* monoclinic Rb2CeO3 [C2/m, #12]: the study of doping limits (r²SCAN, against HSE06's band edges) n-type doping limit below the CBM 0.17 eV
* GdRhTe [Pnma]: r2SCAN shear elastic modulus 26 GPa, tensile modulus 71 GPa
* orthorhombic PrMgSn [Pnma, #62]: r2SCAN (remark: 4f levels left out) calculated VBM–CBM gap 0.00 eV
* monoclinic Co4MnS8 [C2/m, #12]: r2SCAN shear elastic modulus 45 GPa, tensile modulus 111 GPa
* Th3Pd12Hg [P4/mmm]: r2SCAN bulk modulus B 147 GPa
* tetragonal Fe4Ga [I4/m, #87], pH: 7: a Pourbaix diagram (r²SCAN, with tabulated energies of ions and oxides) Gibbs free energy relative to the stable Pourbaix phases at 0 V and pH 7 0.64 eV/atom, fraction of atoms, not counting oxygen and hydrogen, that pass into solution or the gas phase at pH 7 and a potential of 0 V 80 %, volume of O-bearing solid corrosion products normalized to the volume of material consumed (pH 7, 0 V) 0.4
* monoclinic Pb7Ti16SnO48 [C2/m, #12]: B3LYP volume per atom 12.2 Å3/atom
* rhombohedral MgHgO2 [R-3m, #166]: HSE06 total magnetic moment per atom 0.00 Bohr magnetons per atom
* CrP3O9 [P-6c2]: r²SCAN+U shear elastic modulus 22 GPa, tensile modulus 59 GPa
* ScGeO3 [P-31m]: HSE06 calculated direct gap E_g^dir 5.15 eV, calculated band gap with SOC 4.31 eV, crystallographic density D_x 3.93 g/cm³, energy relative to competing phases 82 meV/atom
* monoclinic NaV3O7 [C2, #5], (11-1) surface: r2SCAN (remark: may be polar) specific surface energy 0.77 J m-2
* hexagonal Ta2Co3Si [P63/mmc, #194]: r2SCAN (remark: the magnetic order is undecided) total magnetic moment per atom 0.07 Bohr magnetons per atom
* CsZn4As3 [P4/mmm], (001) surface: the study of adsorption in HSE06 (starting from r²SCAN's structures) (remark: at this coverage) E_ads(H) from HSE06 1.599 eV, difference in adsorption energy (H minus CO) at the HSE06 level 1.69 eV
* orthorhombic ZnGaAlO4 [Imma, #74]: HSE06 calculated VBM–CBM gap 5.10 eV
* orthorhombic HfVGa [Imma, #74]: r²SCAN+rVV10 total magnetic moment per atom 0.09 Bohr magnetons per atom
* monoclinic GdMo5O8 [P21/c, #14], (001) surface: r2SCAN electron work function 4.63 eV
* orthorhombic Ti2ZnGa3 [Cmmm, #65], (010) surface: r2SCAN electron work function 4.19 eV
* orthorhombic Ca2GaSbN4 [Pmn21, #31]: HSE06 calculated VBM–CBM gap 2.16 eV
* monoclinic MgScAlO4 [C2/m, #12]: HSE06 E_f -3.25 eV/atom
* perovskite CaIrO3: r2SCAN shear elastic modulus 72 GPa, tensile modulus 191 GPa
* Ag2ZnGa [Pmm2]: r2SCAN bulk modulus B 90 GPa
* YCo(CN)6 [P63/mmc]: r2SCAN bulk modulus B 56 GPa
* orthorhombic CeVN2 [Pmmn, #59]: r2SCAN E_f -1.49 eV/atom
* orthorhombic Hf2NbAl [Cmcm, #63], (001) surface: r2SCAN specific surface energy 2.07 J m-2